Calculated properties

Crystal, Symmetry, System, Method, Result, measured
cubic antiperovskite Ca₃GeO, "Pm3̄m, cubic", -, SCAN0, theoretical smallest direct gap 1.370 eV, "Ca3GeO (Imma): optical gap = 0.8 eV (from a Tauc plot for a direct gap, at room temperature, by diffuse reflectance, on a pressed powder)"
Cu₂TeI₆, "R3̄, rhombohedral", -, BEEF-vdW, theoretical smallest direct gap 1.030 eV, -
AlGa₄ScP₆, "P3m1, trigonal", -, HISS, theoretical smallest direct gap 2.924 eV; hole mass (harmonic mean over directions) 0.360 m_e, -
HfPbO₃, "P2₁/m, monoclinic", -, TPSSh, theoretical smallest direct gap 3.592 eV, "HfPbO3 (perovskite, Pbam): band gap = 3.4 eV (optical measurement)"
TlRbCs₂Cl₄, "I4/mmm, tetragonal", "ε = +2% along [001], all other strain components zero", HSE06, "theoretical smallest direct gap 4.991 eV; energy relative to the unstrained cell 1.431 meV/atom; uniaxial stress, positive in tension 0.543 GPa", -
GaAlN2, P-4m2, -, r2SCAN, theoretical smallest direct gap 3.243 eV, -
NaZnAsO4, I-4, -, SCAN, theoretical smallest direct gap 3.789 eV, -
Al₂SiS, "I4̄2d, tetragonal", -, DD-RSH-CAM, theoretical smallest direct gap 2.134 eV, -
CsHS, "P2₁/m, monoclinic", at the lattice parameters of RbHS, HSE06, theoretical smallest direct gap 4.395 eV, -
monoclinic WMgO₄, -, (001) in-plane biaxial strain of -1%, HSE06, "theoretical smallest direct gap 5.062 eV; energy relative to the unstrained cell 1.868 meV/atom; mean in-plane stress, positive in tension -2.764 GPa", "unstrained WMgO4 (wolframite, monoclinic, P2/c): band gap = 4.06 eV"
α-Ga₂O₃, -, (101̄0) in-plane biaxial strain of -3.6%, HSE06, theoretical smallest direct gap 5.083 eV, "unstrained Ga2O3 (α (corundum), R-3c): smallest direct gap = 5.3 eV"
BAl₃P₂As₂, "Pmm2, orthorhombic", -, evGW@r2SCAN, theoretical smallest direct gap 1.683 eV, -
CdHe₂HfF₆, "Fm3̄m, cubic", at the lattice parameters of CdHe₂TiF₆, mBJ, theoretical smallest direct gap 9.524 eV, -
TaRbF₆, "Fm3̄m, cubic", "ε = +3% along [111], all other strain components zero", r2SCANh, theoretical smallest direct gap 8.275 eV, -
Cs₂GeCl₄Br₂, "I4/mmm, tetragonal", -, LDA, theoretical smallest direct gap 1.157 eV, -
Al₄Ga₄TeSe₇, "P3m1, trigonal", "ε = +2% along [112̄0], all other strain components zero", HSE06+D3(BJ), "theoretical smallest direct gap 1.767 eV; energy relative to the unstrained cell 3.009 meV/atom; uniaxial stress, positive in tension 1.942 GPa", -
BiSbSTeSe, "Cm, monoclinic", -, HSE06+D3(BJ), theoretical smallest direct gap 0.594 eV, -
Rb₂SBr₄I₂, "C2/m, monoclinic", -, DD-r2SCANH, theoretical smallest direct gap 2.359 eV, -
ordered Mg₀.₂Cd₀.₈S, "R3m, rhombohedral", -, HSE06, theoretical smallest direct gap 2.354 eV, -
α-V₂Zn₂O₇, -, "(001) biaxial strain, ε∥ = +3%, ε⊥ = 0", r2SCAN+D3(BJ)-ATM, theoretical smallest direct gap 3.014 eV, -
In₂KCsO₂, "Cm, monoclinic", -, HSE06, theoretical smallest direct gap 1.934 eV; hole mass (harmonic mean over directions) 1.069 m_e; shear modulus (Hill average) 11.68 GPa; Young's modulus (Hill average) 29.39 GPa; Poisson's ratio (Hill average) 0.258; longitudinal speed of sound in a polycrystal 2.798 km/s, -
Ag₄SiGeS₆, "Cm, monoclinic", -, HSE06, theoretical smallest direct gap 1.230 eV, -
Mg₄P₆As₁₂S, "I4̄3m, cubic", -, Hartree-Fock, theoretical smallest direct gap 6.558 eV, -
GaKSe₂, "C2/c, monoclinic", (001) in-plane biaxial strain of +0.8%, r2SCANh, theoretical smallest direct gap 3.525 eV, -
CaRbAt₃, "P6₃/mmc, hexagonal", -, HSE06, theoretical smallest direct gap 3.302 eV, -
KLaTe2, R-3m, -, HSEsol, theoretical smallest direct gap 2.768 eV, -
MgSr₂Se₃, "Immm, orthorhombic", -, revM06, theoretical smallest direct gap 4.585 eV; median energy of the optical transitions 8.215 eV, -
CdK₂Cl₂Br₂, "I4/mmm, tetragonal", -, WC, theoretical smallest direct gap 2.924 eV, -
SrK₂GeCl₆, "R3, rhombohedral", -, HSE06, theoretical smallest direct gap 4.963 eV; hole mass (harmonic mean over directions) 1.369 m_e, -
ordered Mg₀.₅Zn₀.₅O, "P6₃mc, hexagonal", -, TPSSh, theoretical smallest direct gap 2.672 eV, "Mg0.5Zn0.5O (alloy, P63mc): band gap = 4.5 eV (film)"
ZnGeO3, Amm2, "+3% uniaxial strain along [010], other dimensions held", HSE06, theoretical smallest direct gap 3.221 eV, -
TiSiO₄, "I4̄, tetragonal", -, GW (G0W0@HSE06), theoretical smallest direct gap 7.709 eV, -